Relaxed structures from a DFT study of Ca on Be's site in BeO (P63mc)

They can include metastable forms and reference structures, such as a clean host or a free molecule. Learned potentials proposed many of the starting structures, and made any amorphous part.

A periodic cell (Be111CaO112, charge -1, atomic moments summing to 0.5 μB), relaxed in r2SCAN with forces of up to 0.12 eV/Å left:
224
Lattice="-1.3454 11.6517 -4.3705 -9.4179 6.991 4.3705 9.4179 -2.3303 8.741" pbc="T T T"
O -1.348 8.54 -2.706
O -2.703 10.872 -2.708
O 0.012 10.872 -2.707
O -4.049 13.202 -2.708
Be -1.347 10.102 -2.19
Be -2.712 12.415 -2.102
O 0 3.503 -0.672
O -1.389 5.531 -0.537
O -2.704 7.794 -0.531
O 0 7.795 -0.531
O -4.046 10.097 -0.53
O -1.348 10.11 -0.527
O 1.351 10.1 -0.531
O -5.386 12.419 -0.531
O -2.726 12.409 -0.468
O -6.704 14.735 -0.538
Ca -0.003 1.485 -0.154
Be -1.359 3.987 -0.025
Be -0.001 6.248 -0.009
Be -2.713 6.253 0.003
Be -4.047 8.552 0.002
Be -1.35 8.56 -0.001
Be 1.351 8.555 0.001
Be -5.386 10.871 0.004
Be -2.701 10.866 0.024
Be 0.005 10.867 0.023
Be -6.72 13.2 -0.003
Be -4.049 13.202 0.021
Be -1.346 13.202 -0.002
Be -8.048 15.492 0.002
Be -9.318 17.787 -0.009
O -4.03 3.881 1.647
O -1.339 3.885 1.646
O 1.338 3.883 1.647
O 0.001 6.218 1.647
O -6.706 8.55 1.624
O -4.023 8.55 1.647
O -8.033 10.931 1.606
O 2.674 10.879 1.644
O -6.712 13.224 1.645
O -5.378 15.543 1.644
O -5.363 6.209 1.651
O -2.689 6.221 1.655
O 2.691 6.216 1.656
O -1.342 8.548 1.651
O 1.341 8.546 1.652
O 4.019 8.543 1.651
O -5.375 10.878 1.653
O -2.691 10.87 1.668
O -0.007 10.87 1.666
O -9.419 13.217 1.651
O -4.042 13.208 1.662
O -1.347 13.205 1.657
O -8.066 15.528 1.658
O 0 1.54 1.972
Be -2.685 3.102 2.18
Be 2.684 3.099 2.181
Be -4.025 5.436 2.184
Be -1.342 5.441 2.184
Be 1.344 5.438 2.184
Be 4.029 5.424 2.184
Be -5.376 7.772 2.182
Be -2.685 7.773 2.187
Be -0.001 7.77 2.184
Be 2.683 7.768 2.188
Be -6.734 10.083 2.166
Be -4.038 10.098 2.191
Be -1.349 10.098 2.196
Be 1.338 10.101 2.19
Be 4.03 10.104 2.182
Be -5.383 12.428 2.189
Be -2.69 12.432 2.191
Be -0.004 12.432 2.191
Be -8.055 12.462 2.179
Be -9.418 14.767 2.189
Be -6.717 14.768 2.188
Be -4.043 14.761 2.185
Be -8.063 17.085 2.189
Be 1.366 0.763 2.268
Be -0.001 3.114 2.257
O 4.046 0.777 3.838
O -2.68 3.101 3.84
O 2.681 3.096 3.841
O 5.377 3.105 3.834
O -6.656 5.339 3.832
O -4.005 5.423 3.833
O -1.338 5.438 3.836
O 1.342 5.434 3.835
O 4.014 5.404 3.836
O -7.633 7.551 3.752
O 5.312 7.666 3.83
O -5.244 7.762 3.835
O -2.651 7.77 3.836
O 0.002 7.767 3.834
O 2.665 7.754 3.836
O 6.288 9.883 3.754
O -6.737 10.092 3.83
O -4.032 10.105 3.841
O -1.355 10.103 3.842
O 1.305 10.099 3.838
O 3.899 10.091 3.834
O -5.383 12.429 3.837
O -2.69 12.435 3.84
O -0.005 12.434 3.84
O -8.031 12.52 3.833
O -6.715 14.784 3.838
O -4.052 14.755 3.818
O 1.379 0.757 3.902
O 0 3.139 3.897
Be -8.06 10.976 4.347
Be -2.7 15.523 4.343
Be 4.041 -0.774 4.372
Be 2.703 1.548 4.393
Be 5.387 1.553 4.37
Be -4.024 3.876 4.366
Be -1.348 3.893 4.391
Be 1.349 3.89 4.392
Be 4.026 3.868 4.37
Be -5.346 6.2 4.359
Be -2.675 6.216 4.369
Be 0.003 6.214 4.37
Be 2.682 6.205 4.369
Be 5.356 6.168 4.372
Be -6.585 8.507 4.364
Be -3.976 8.55 4.376
Be -1.331 8.55 4.372
Be 1.336 8.545 4.37
Be 4.006 8.529 4.358
Be 6.627 8.466 4.36
Be 5.239 10.838 4.365
Be -5.387 10.874 4.367
Be -2.695 10.887 4.374
Be -0.019 10.884 4.374
Be 2.632 10.878 4.374
Be -6.707 13.241 4.375
Be -4.038 13.203 4.367
Be -1.347 13.222 4.396
Be -5.376 15.549 4.371
O -2.755 15.463 5.946
O 6.705 -0.77 5.993
O 2.693 1.555 6.033
O 5.375 1.556 6.021
O -1.352 3.893 6.033
O 1.351 3.889 6.033
O 4.034 3.882 6.019
O 6.711 3.902 6.015
O -5.374 6.214 6.018
O -2.684 6.219 6.019
O 0.001 6.22 6.018
O 2.687 6.212 6.019
O 5.371 6.207 6.026
O -6.715 8.541 6.032
O -4.021 8.549 6.027
O 1.345 8.549 6.016
O 4.032 8.542 6.016
O -1.342 8.552 6.017
O -5.39 10.866 6.018
O -2.695 10.878 6.02
O -0.007 10.88 6.02
O 2.68 10.871 6.024
O -4.054 13.178 6.012
O -1.348 13.218 6.035
O 1.359 13.18 6.012
Be 6.734 0.763 6.535
Be 8.053 3.141 6.55
Be -1.349 10.11 6.55
Be -4.066 14.727 6.543
Be 4.037 0.776 6.558
Be -0.001 3.106 6.554
Be 2.697 3.106 6.557
Be 5.379 3.107 6.553
Be -4.029 5.442 6.553
Be -1.341 5.446 6.567
Be 1.342 5.443 6.566
Be 4.03 5.434 6.56
Be 6.718 5.446 6.56
Be -5.369 7.767 6.558
Be -2.683 7.771 6.556
Be 0.001 7.776 6.551
Be 2.69 7.766 6.55
Be 5.372 7.763 6.559
Be -4.036 10.1 6.555
Be 1.336 10.105 6.553
Be 4.025 10.092 6.558
Be -2.682 12.444 6.553
Be -0.014 12.445 6.555
Be 2.696 12.418 6.553
Be -1.346 14.915 6.605
O 4.031 0.779 8.206
O 6.735 0.772 8.2
O 0 3.106 8.188
O 2.705 3.101 8.189
O 5.38 3.111 8.206
O -4.033 5.442 8.199
O -1.339 5.445 8.208
O 1.339 5.444 8.208
O 4.034 5.433 8.203
O -2.69 7.775 8.194
O 0 7.795 8.186
O 2.692 7.772 8.191
O -1.35 10.114 8.194
O 1.346 10.111 8.195
O -2.698 12.418 8.208
O 0.004 12.42 8.211
O -1.346 14.736 8.263
Be 2.69 1.554 8.738
Be 5.384 1.554 8.735
Be 1.354 3.871 8.714
Be 4.035 3.884 8.742
Be -2.686 6.22 8.749
Be 2.686 6.215 8.749
Be -1.356 8.564 8.719
Be 1.357 8.561 8.719
Be -2.698 10.878 8.736
Be -0.002 10.877 8.736
Be -1.347 13.194 8.749
Be 0 6.25 8.76
O 1.41 3.811 10.317
O -1.385 8.603 10.346
O -0.001 6.349 10.387
Be 2.72 3.074 10.914
Be -1.309 5.304 10.944
Be 1.307 5.303 10.944
Be -0.001 7.909 10.853

A periodic cell (Be51CaO52, charge -2), relaxed in r2SCAN with forces of up to 0.14 eV/Å left:
104
Lattice="6.7271 6.991 0 -2.6908 9.3213 0 4.0363 2.3303 8.741" pbc="T T T"
Be 0.009 6.227 0.001
Be 2.706 6.246 0.009
Be 2.729 10.873 0.012
Be 3.996 13.263 0.017
O 1.347 3.879 1.63
O -0.003 6.222 1.646
O 2.703 6.222 1.639
O 5.376 6.222 1.628
O 4.051 8.538 1.639
O -1.349 8.556 1.636
O 1.331 8.553 1.63
O -0.005 10.857 1.642
O 2.696 10.87 1.645
O 5.404 10.879 1.627
O 1.339 13.157 1.609
O 4.015 13.212 1.652
O 6.751 8.555 1.931
Be 2.683 3.095 2.179
Be 4.035 5.397 2.16
Be 1.358 5.452 2.219
Be -0.005 7.769 2.191
Be 2.685 7.776 2.192
Be 1.353 10.092 2.182
Be 4.053 10.089 2.221
Be 2.686 12.419 2.198
Be 5.381 12.436 2.191
Be 4.021 14.772 2.224
Be 5.383 7.764 2.274
Be -1.335 10.082 2.264
Be 6.733 10.123 2.271
O 4.032 5.254 3.709
O 2.67 3.075 3.836
O 1.303 5.418 3.805
O -0.003 7.769 3.827
O 2.601 7.822 3.77
O 5.442 7.796 3.846
O 1.34 10.105 3.812
O 4.05 10.172 3.798
O 2.685 12.406 3.839
O 5.386 12.432 3.817
O 4.093 14.727 3.804
O 8.107 7.74 3.883
O 6.727 10.133 3.881
Be 1.331 8.551 4.347
Be 2.729 10.836 4.332
Be 4.042 13.235 4.328
Be 6.751 13.194 4.346
Be 4.031 3.844 4.363
Be 1.335 3.935 4.357
Be 6.737 8.553 4.357
Be 0.006 10.855 4.361
Be 5.347 10.872 4.362
Be 5.355 15.501 4.372
Be 3.011 6.37 4.521
Be 5.008 6.372 4.545
Be 4.018 8.047 4.579
O 9.415 8.53 5.988
O 1.33 8.575 6.013
O 6.751 8.571 6.027
O 2.684 10.854 5.98
O 5.362 10.886 6.027
O 8.027 10.896 5.995
O 4.063 13.204 5.977
O 6.686 13.209 6.014
O 5.419 15.522 6.029
O 4.024 3.905 6.097
O 5.566 6.243 6.096
O 2.49 6.252 6.101
O 4.035 8.576 6.129
Be 4.026 5.74 6.396
Be 8.068 7.747 6.543
Be 1.34 10.115 6.53
Be 6.703 10.108 6.542
Be 9.317 10.067 6.492
Be 2.765 12.394 6.481
Be 5.381 12.43 6.535
Be 4.09 14.734 6.548
Be 6.74 14.755 6.539
Be 2.649 7.798 6.585
Be 5.424 7.791 6.586
Be 4.031 10.103 6.552
Be 8.002 12.424 6.563
O 4.034 5.926 8.038
O 9.075 9.909 8.072
O 2.999 12.254 8.073
O 6.712 5.386 8.216
O 8.031 7.682 8.202
O 2.619 7.889 8.237
O 5.441 7.859 8.233
O 4.054 10.065 8.216
O 6.654 10.118 8.202
O 5.465 12.434 8.201
O 8.095 12.413 8.233
O 6.735 14.755 8.2
O 8.048 17.143 8.196
Ca 4.011 3.982 8.608
Be 5.41 6.339 8.707
Be 9.331 8.492 8.726
Be 2.746 10.831 8.728
Be 7.973 10.848 8.739
Be 5.358 10.879 8.735
Be 4.127 13.157 8.727
Be 9.395 13.349 8.711
Be 5.362 15.481 8.73

A periodic cell (Be51CaO52), relaxed in HSE06 with forces of up to 0.32 eV/Å left:
104
Lattice="6.7271 6.991 0 -2.6908 9.3213 0 4.0363 2.3303 8.741" pbc="T T T"
Be 2.691 6.225 0
Be 2.736 10.876 0.006
Be 1.321 13.162 0.006
Be 4.009 13.242 0.006
O 1.339 8.543 1.65
O 4.042 8.541 1.648
O -1.349 8.553 1.646
O 5.392 10.875 1.649
O 1.337 3.875 1.654
O 4.027 3.87 1.661
O -0.002 6.209 1.651
O 2.693 6.215 1.658
O 5.368 6.22 1.656
O -0.009 10.863 1.655
O 2.702 10.876 1.658
O 4.024 13.214 1.658
O 6.723 8.543 2.008
Be 2.684 3.098 2.194
Be 1.343 5.439 2.184
Be 4.027 5.425 2.197
Be -0.002 7.764 2.186
Be 2.687 7.769 2.185
Be 1.35 10.092 2.183
Be 4.046 10.095 2.184
Be 2.685 12.428 2.196
Be 5.379 12.433 2.185
Be 4.031 14.768 2.181
Be 5.353 7.755 2.288
Be -1.328 10.08 2.289
Be 6.723 10.123 2.289
O 1.345 5.442 3.824
O -0.002 7.76 3.834
O 2.683 7.773 3.829
O 1.349 10.091 3.823
O 4.045 10.091 3.832
O 5.379 12.431 3.828
O 4.037 14.765 3.825
O 2.687 3.102 3.857
O 4.031 5.42 3.855
O 5.341 7.747 3.903
O 8.103 7.738 3.902
O 6.721 10.139 3.903
O 2.683 12.428 3.852
Be 1.34 3.903 4.382
Be 4.03 3.875 4.405
Be 2.68 6.223 4.355
Be 5.383 6.204 4.382
Be 1.338 8.542 4.365
Be 4.02 8.541 4.393
Be 6.725 8.545 4.367
Be 0.011 10.858 4.381
Be 2.693 10.857 4.352
Be 5.369 10.888 4.392
Be 4.044 13.212 4.352
Be 6.728 13.203 4.365
Be 5.386 15.516 4.393
O 2.669 6.24 5.984
O 5.41 6.221 6.002
O 1.331 8.55 6.014
O 4.029 8.537 6.032
O 9.414 8.514 6.001
O 6.733 8.551 6.026
O 2.69 10.838 5.982
O 5.362 10.881 6.032
O 8.049 10.896 6.002
O 4.068 13.21 5.981
O 6.736 13.207 6.014
O 5.379 15.512 6.032
O 4.035 3.881 6.123
Be 4.034 5.541 6.517
Be 9.326 10.045 6.522
Be 1.339 10.099 6.545
Be 2.783 12.371 6.508
Be 8.08 12.436 6.545
Be 4.035 14.742 6.55
Be 8.06 7.742 6.553
Be 2.671 7.788 6.555
Be 5.393 7.778 6.554
Be 4.034 10.082 6.56
Be 6.708 10.102 6.553
Be 5.404 12.43 6.556
Be 6.726 14.754 6.559
O 4.033 5.813 8.087
O 9.089 9.908 8.091
O 3.022 12.236 8.079
O 6.699 5.396 8.208
O 8.023 7.683 8.209
O 2.64 7.846 8.207
O 5.417 7.819 8.207
O 4.062 10.035 8.207
O 6.66 10.1 8.205
O 5.476 12.428 8.209
O 8.114 12.424 8.204
O 6.726 14.757 8.213
O 8.055 17.127 8.205
Ca 4.041 3.875 8.698
Be 5.4 6.306 8.726
Be 4.044 8.534 8.738
Be 9.323 8.476 8.728
Be 2.761 10.807 8.723
Be 7.978 10.846 8.724
Be 5.368 10.867 8.738
Be 4.138 13.157 8.727
Be 9.403 13.314 8.726

A periodic cell (Be51CaO52, charge -1, net moment 1 μB), relaxed in HSE06 with forces of up to 0.24 eV/Å left:
104
Lattice="6.7271 6.991 0 -2.6908 9.3213 0 4.0363 2.3303 8.741" pbc="T T T"
Be 4.014 13.224 0.01
O 1.345 3.881 1.641
O 4.031 3.875 1.648
O 0 6.209 1.647
O 2.689 6.222 1.643
O 1.333 8.547 1.643
O 4.026 8.548 1.649
O 2.708 10.878 1.649
O 5.397 10.877 1.639
O 5.369 6.218 1.653
O -1.342 8.543 1.651
O 0.009 10.872 1.658
O 4.031 13.201 1.663
O 6.725 8.537 1.944
Be 2.69 3.103 2.186
Be 1.345 5.437 2.178
Be 4.028 5.438 2.178
Be 0 7.765 2.187
Be 2.68 7.776 2.181
Be 1.355 10.096 2.179
Be 4.053 10.098 2.172
Be 6.732 10.108 2.249
Be 2.688 12.429 2.191
Be 5.383 12.429 2.185
Be 4.032 14.761 2.174
Be 5.36 7.763 2.254
Be -1.333 10.083 2.253
O 2.692 3.108 3.834
O 1.347 5.445 3.817
O 4.029 5.455 3.813
O 0.003 7.765 3.833
O 2.68 7.787 3.822
O 1.353 10.098 3.811
O 4.06 10.094 3.81
O 2.683 12.432 3.831
O 5.385 12.432 3.827
O 4.035 14.76 3.819
O 8.089 7.738 3.869
O 5.351 7.761 3.876
O 6.733 10.131 3.878
Be 2.678 6.237 4.347
Be 2.706 10.861 4.335
Be 1.355 3.897 4.39
Be 4.032 3.914 4.384
Be 5.386 6.216 4.363
Be 4.026 8.548 4.378
Be 6.729 8.549 4.359
Be 1.339 8.563 4.389
Be 0.001 10.86 4.356
Be 5.384 10.887 4.381
Be 4.033 13.205 4.37
Be 6.731 13.207 4.367
Be 5.382 15.517 4.382
O 2.75 10.807 5.937
O 4.034 4.016 6.008
O 5.421 6.248 5.983
O 2.658 6.275 5.971
O 4.04 8.534 6.016
O 9.359 8.484 5.954
O 1.33 8.579 6.022
O 6.728 8.555 6.014
O 5.384 10.881 6.018
O 8.07 10.893 6.001
O 4.051 13.198 5.986
O 6.739 13.212 6.008
O 5.371 15.504 6.018
Be 4.033 5.574 6.481
Be 8.048 7.734 6.536
Be 2.657 7.816 6.546
Be 5.396 7.783 6.544
Be 4.057 10.077 6.541
Be 6.738 10.111 6.545
Be 5.392 12.437 6.545
Be 8.089 12.427 6.532
Be 4.027 14.723 6.535
Be 6.74 14.771 6.548
Be 2.724 2.985 6.568
Be 1.341 10.275 6.605
Be 2.66 12.296 6.564
O 4.041 5.805 8.07
O 8.995 9.891 8.122
O 3.122 12.219 8.121
O 6.707 5.397 8.199
O 8.015 7.672 8.197
O 2.647 7.835 8.204
O 5.417 7.811 8.198
O 4.061 10.019 8.195
O 6.631 10.102 8.197
O 5.507 12.432 8.201
O 8.12 12.426 8.196
O 6.73 14.753 8.207
O 8.051 17.089 8.262
Ca 4.035 3.814 8.583
Be 5.4 6.29 8.713
Be 4.045 8.526 8.73
Be 9.317 8.473 8.727
Be 6.723 8.558 8.726
Be 2.765 10.803 8.725
Be 5.353 10.873 8.725
Be 7.947 10.852 8.728
Be 4.175 13.167 8.735
Be 6.788 13.209 8.735
Be 9.418 13.298 8.712
Be 5.361 15.491 8.733

A periodic cell (Be51CaO52, charge -2), relaxed in HSE06 with forces of up to 0.27 eV/Å left:
104
Lattice="6.7271 6.991 0 -2.6908 9.3213 0 4.0363 2.3303 8.741" pbc="T T T"
Be 4.012 13.208 0.004
O 1.346 3.88 1.638
O 4.033 3.876 1.647
O -0.001 6.206 1.641
O 2.688 6.223 1.635
O 1.33 8.547 1.639
O 4.022 8.55 1.646
O 2.708 10.875 1.648
O 5.4 10.873 1.634
O 5.366 6.218 1.66
O -1.341 8.54 1.658
O 0.013 10.875 1.66
O 4.032 13.19 1.668
O 6.725 8.537 1.947
Be 2.692 3.103 2.192
Be 1.345 5.438 2.175
Be 4.026 5.441 2.174
Be -0.001 7.763 2.188
Be 2.678 7.778 2.177
Be 1.355 10.094 2.184
Be 4.053 10.096 2.169
Be 2.689 12.425 2.197
Be 5.383 12.424 2.186
Be 4.031 14.755 2.173
Be 5.356 7.763 2.253
Be -1.329 10.082 2.253
Be 6.734 10.109 2.252
O 2.692 3.109 3.832
O 1.35 5.45 3.806
O 4.03 5.464 3.796
O -0.006 7.759 3.82
O 2.686 7.785 3.809
O 1.352 10.091 3.808
O 4.063 10.091 3.8
O 2.684 12.428 3.829
O 5.389 12.424 3.819
O 4.032 14.762 3.811
O 8.086 7.736 3.862
O 5.352 7.764 3.872
O 6.732 10.128 3.87
Be 2.679 6.239 4.346
Be 2.706 10.854 4.345
Be 1.355 3.899 4.412
Be 4.034 3.925 4.378
Be 5.388 6.217 4.359
Be 4.023 8.548 4.377
Be 1.336 8.552 4.405
Be 6.731 8.551 4.362
Be 0.001 10.854 4.367
Be 5.384 10.885 4.384
Be 4.035 13.203 4.39
Be 6.73 13.204 4.373
Be 5.381 15.514 4.383
O 9.33 8.456 5.941
O 2.779 10.775 5.921
O 4.042 4.082 5.962
O 2.667 6.269 5.965
O 5.43 6.263 5.977
O 1.327 8.482 5.987
O 4.043 8.527 6.012
O 6.722 8.559 6.01
O 5.377 10.875 6.014
O 8.015 10.931 5.986
O 4.106 13.233 5.969
O 6.733 13.207 6.003
O 5.372 15.513 6.014
Be 4.039 5.585 6.469
Be 8.048 7.736 6.53
Be 2.641 7.81 6.529
Be 5.398 7.788 6.536
Be 4.055 10.075 6.533
Be 6.75 10.127 6.532
Be 5.378 12.443 6.53
Be 8.084 12.421 6.516
Be 4.036 14.714 6.522
Be 6.747 14.766 6.53
Be 2.422 12.185 6.648
Be 2.97 2.871 6.652
Be 1.342 10.549 6.729
O 4.046 5.805 8.068
O 8.988 9.899 8.141
O 3.127 12.229 8.145
O 6.712 5.404 8.199
O 8.014 7.676 8.2
O 2.649 7.829 8.202
O 5.417 7.813 8.195
O 4.055 10.018 8.196
O 6.624 10.104 8.195
O 5.51 12.429 8.2
O 8.12 12.432 8.196
O 6.725 14.747 8.207
O 8.047 17.059 8.313
Ca 4.037 3.821 8.595
Be 5.406 6.291 8.706
Be 4.04 8.525 8.722
Be 9.318 8.479 8.735
Be 6.724 8.563 8.717
Be 2.76 10.809 8.732
Be 5.347 10.876 8.717
Be 7.941 10.858 8.713
Be 4.181 13.173 8.726
Be 6.787 13.208 8.728
Be 9.42 13.297 8.703
Be 5.364 15.492 8.728

A periodic cell (Be51CaO52, charge +2), relaxed in HSE06 with forces of up to 0.22 eV/Å left:
104
Lattice="6.7271 6.991 0 -2.6908 9.3213 0 4.0363 2.3303 8.741" pbc="T T T"
Be 1.521 3.873 0.016
Be 0.05 6.111 0.006
Be 1.299 8.554 0.017
Be 1.417 13.24 0.03
Be 3.979 13.167 0.003
Be 5.07 11.001 0.139
Be -1.31 7.92 0.213
Ca 0.102 0.695 0.271
O 1.339 3.891 1.637
O -0.005 6.226 1.641
O 2.677 6.225 1.638
O 5.37 6.265 1.626
O -1.356 8.551 1.643
O -0.038 10.889 1.619
O 2.677 10.881 1.641
O 4.04 13.223 1.638
O 4.053 3.906 1.67
O 1.325 8.562 1.662
O 4.019 8.551 1.668
O 5.365 10.878 1.653
O 6.711 8.587 2.066
Be 2.681 3.129 2.191
Be 1.355 5.445 2.194
Be 4.013 5.461 2.192
Be 0.041 7.768 2.236
Be 2.674 7.773 2.2
Be 1.338 10.107 2.193
Be 4.006 10.085 2.222
Be 2.684 12.43 2.193
Be 5.394 12.444 2.205
Be 3.987 14.765 2.218
Be 6.727 10.139 2.274
Be 5.311 7.819 2.351
Be -1.305 10.177 2.381
O 2.666 3.103 3.81
O 1.359 5.457 3.832
O 4.035 5.455 3.822
O 0.008 7.773 3.844
O 1.352 10.112 3.837
O 2.7 12.439 3.822
O 5.401 12.441 3.81
O 4.039 14.792 3.807
O 2.68 7.774 3.852
O 5.329 7.768 3.933
O 8.111 7.762 3.931
O 4.026 10.108 3.854
O 6.711 10.165 3.901
Be 4.002 3.886 4.292
Be 4.076 13.234 4.3
Be 1.329 3.913 4.378
Be 2.696 6.224 4.373
Be 5.384 6.219 4.378
Be 1.351 8.556 4.382
Be 4.004 8.557 4.418
Be 6.712 8.578 4.382
Be 0.022 10.884 4.399
Be 2.692 10.888 4.361
Be 5.369 10.9 4.395
Be 6.743 13.209 4.375
Be 5.4 15.533 4.394
O 3.981 3.866 5.907
O 4.117 13.247 5.896
O 5.418 6.199 5.999
O 9.425 8.529 6.016
O 1.368 8.555 6.038
O 6.717 8.556 6.033
O 5.353 10.891 6.035
O 8.033 10.901 5.997
O 6.754 13.214 6.023
O 5.416 15.541 6.013
O 2.734 6.197 6.068
O 4.02 8.555 6.056
O 2.691 10.935 6.052
Be 2.714 12.547 6.266
Be 4.093 5.379 6.416
Be 5.383 7.758 6.528
Be 8.058 7.766 6.525
Be 1.351 10.117 6.527
Be 4.026 10.115 6.549
Be 9.324 10.079 6.492
Be 5.392 12.442 6.512
Be 8.08 12.422 6.545
Be 4.102 14.781 6.525
Be 6.745 14.763 6.542
Be 2.7 7.757 6.551
Be 6.696 10.109 6.555
O 2.801 13.214 7.798
O 4.564 5.003 8.047
O 9.081 9.951 8.066
O 6.903 5.55 8.218
O 2.682 7.737 8.236
O 5.361 7.696 8.193
O 7.994 7.721 8.187
O 4.021 10.042 8.218
O 6.616 10.101 8.216
O 5.331 12.44 8.189
O 8.049 12.415 8.22
O 6.751 14.744 8.21
O 8.062 17.09 8.233
Be 6.675 8.548 8.728
Be 9.186 8.482 8.702
Be 7.97 10.84 8.737
Be 6.679 13.19 8.735
Be 4.174 13.388 8.729

A periodic cell (Be51CaO52, charge +1, net moment 1 μB), relaxed in HSE06 with forces of up to 0.18 eV/Å left:
104
Lattice="6.7271 6.991 0 -2.6908 9.3213 0 4.0363 2.3303 8.741" pbc="T T T"
Be 5.3 6.144 0.002
Be -0.038 6.233 0.015
Be 2.733 6.226 0.024
Be 1.324 8.528 0.005
Be 0.101 10.807 0.005
Be 2.728 10.869 0.012
Be 5.301 11.052 0.029
Be 1.344 13.151 0.016
Be 3.985 13.253 0.013
Be 1.499 3.963 0.075
O -0.004 6.203 1.649
O 4.036 8.533 1.646
O 5.399 10.869 1.64
O 1.355 3.863 1.665
O 4.031 3.86 1.666
O 2.686 6.199 1.651
O 5.364 6.204 1.662
O -1.348 8.54 1.652
O 1.337 8.536 1.651
O 0.001 10.857 1.661
O 2.707 10.868 1.656
O 4.026 13.203 1.659
O 6.727 8.534 1.97
Be 2.706 3.078 2.219
Be 1.336 5.439 2.198
Be 4.033 5.414 2.2
Be -0.005 7.763 2.193
Be 2.68 7.767 2.185
Be 1.353 10.084 2.19
Be 4.04 10.085 2.188
Be 2.691 12.419 2.203
Be 5.377 12.435 2.199
Be 4.035 14.759 2.184
Be 5.36 7.746 2.267
Be -1.328 10.069 2.273
Be 6.726 10.103 2.297
O 1.34 5.437 3.824
O 0 7.756 3.836
O 2.682 7.768 3.822
O 1.351 10.089 3.827
O 4.043 10.092 3.827
O 5.381 12.424 3.832
O 4.042 14.755 3.824
O 2.693 3.1 3.869
O 4.027 5.42 3.858
O 8.097 7.739 3.894
O 5.349 7.751 3.886
O 6.723 10.127 3.897
O 2.682 12.426 3.86
Be 2.67 6.226 4.339
Be 5.397 6.204 4.345
Be 1.34 3.896 4.386
Be 4.033 3.873 4.391
Be 1.336 8.542 4.362
Be 4.019 8.544 4.372
Be 6.73 8.538 4.364
Be 0.01 10.85 4.383
Be 2.691 10.856 4.359
Be 5.368 10.882 4.392
Be 4.045 13.206 4.358
Be 6.724 13.203 4.371
Be 5.388 15.515 4.387
O 2.671 6.248 5.979
O 5.421 6.226 5.973
O 4.024 8.54 6.016
O 6.727 8.544 6.027
O 9.408 8.517 6.007
O 1.329 8.553 6.012
O 2.684 10.849 5.994
O 5.362 10.875 6.031
O 8.044 10.889 6.01
O 4.066 13.206 5.995
O 6.739 13.201 6.022
O 5.382 15.511 6.033
O 4.031 3.917 6.152
Be 4.046 5.557 6.383
Be 2.662 7.805 6.535
Be 5.383 7.78 6.491
Be 9.315 10.038 6.529
Be 1.334 10.101 6.55
Be 6.7 10.095 6.546
Be 2.786 12.371 6.528
Be 8.08 12.431 6.537
Be 4.048 14.739 6.54
Be 8.059 7.737 6.552
Be 4.028 10.086 6.556
Be 5.405 12.423 6.556
Be 6.729 14.751 6.556
O 4.1 5.995 8.072
O 9.099 9.902 8.108
O 2.983 12.253 8.112
O 6.708 5.39 8.216
O 8.013 7.678 8.217
O 5.346 7.773 8.178
O 2.623 7.865 8.203
O 4.049 10.044 8.208
O 6.652 10.068 8.207
O 5.474 12.412 8.212
O 8.152 12.418 8.207
O 6.725 14.745 8.214
O 8.044 17.118 8.209
Ca 4.018 4.004 8.642
Be 2.735 10.818 8.738
Be 7.981 10.83 8.739

A periodic cell (Be51CaO52, charge +2), relaxed in DD-RSH-CAM with forces of up to 0.24 eV/Å left:
104
Lattice="6.7271 6.991 0 -2.6908 9.3213 0 4.0363 2.3303 8.741" pbc="T T T"
Be 1.532 3.874 0.016
Be 0.049 6.104 0.009
Be 1.302 8.551 0.018
Be 1.415 13.243 0.029
Be 3.974 13.172 0.006
Be 5.054 11.01 0.148
Be -1.305 7.918 0.209
Ca 0.102 0.702 0.276
O 1.341 3.888 1.637
O -0.004 6.22 1.642
O 2.676 6.223 1.641
O 5.37 6.267 1.625
O -1.359 8.543 1.634
O -0.038 10.892 1.622
O 2.673 10.881 1.644
O 4.036 13.222 1.641
O 4.052 3.908 1.67
O 1.323 8.559 1.662
O 4.019 8.55 1.672
O 5.36 10.879 1.656
O 6.713 8.584 2.066
Be 2.682 3.131 2.195
Be 1.354 5.442 2.195
Be 4.014 5.46 2.194
Be 0.039 7.764 2.233
Be 2.674 7.772 2.199
Be 1.337 10.104 2.193
Be 4.002 10.085 2.224
Be 2.679 12.431 2.194
Be 5.391 12.445 2.207
Be 3.987 14.764 2.215
Be 6.727 10.134 2.277
Be 5.313 7.822 2.354
Be -1.305 10.187 2.385
O 2.666 3.104 3.813
O 1.357 5.456 3.833
O 4.034 5.454 3.822
O 0.008 7.773 3.841
O 1.352 10.111 3.837
O 2.699 12.439 3.822
O 5.399 12.442 3.81
O 4.04 14.79 3.803
O 2.68 7.773 3.852
O 5.33 7.77 3.932
O 8.113 7.763 3.929
O 4.024 10.107 3.855
O 6.71 10.164 3.902
Be 4.002 3.886 4.294
Be 4.076 13.234 4.301
Be 1.327 3.913 4.379
Be 2.694 6.223 4.367
Be 5.385 6.219 4.372
Be 1.351 8.554 4.379
Be 4.004 8.555 4.418
Be 6.712 8.578 4.386
Be 0.023 10.883 4.399
Be 2.691 10.889 4.357
Be 5.369 10.899 4.394
Be 6.742 13.21 4.372
Be 5.401 15.534 4.39
O 3.984 3.866 5.907
O 4.116 13.248 5.893
O 5.42 6.203 5.991
O 9.424 8.528 6.016
O 1.367 8.555 6.036
O 6.717 8.555 6.034
O 5.352 10.891 6.035
O 8.032 10.9 5.999
O 6.751 13.214 6.022
O 5.416 15.541 6.009
O 2.735 6.195 6.065
O 4.019 8.553 6.055
O 2.691 10.939 6.05
Be 2.715 12.554 6.269
Be 4.1 5.378 6.403
Be 5.383 7.758 6.53
Be 8.057 7.764 6.526
Be 1.353 10.116 6.524
Be 4.024 10.113 6.549
Be 9.315 10.074 6.495
Be 5.39 12.441 6.51
Be 8.08 12.423 6.544
Be 4.103 14.783 6.518
Be 6.745 14.763 6.54
Be 2.699 7.755 6.552
Be 6.692 10.109 6.554
O 2.8 13.215 7.807
O 4.597 4.996 8.026
O 9.082 9.949 8.069
O 6.908 5.55 8.219
O 2.676 7.737 8.24
O 5.364 7.696 8.197
O 7.998 7.725 8.19
O 4.023 10.034 8.222
O 6.619 10.102 8.217
O 5.335 12.443 8.191
O 8.044 12.42 8.223
O 6.75 14.749 8.211
O 8.072 17.092 8.233
Be 6.675 8.549 8.731
Be 9.18 8.488 8.706
Be 7.971 10.841 8.736
Be 6.677 13.195 8.738
Be 4.178 13.393 8.727
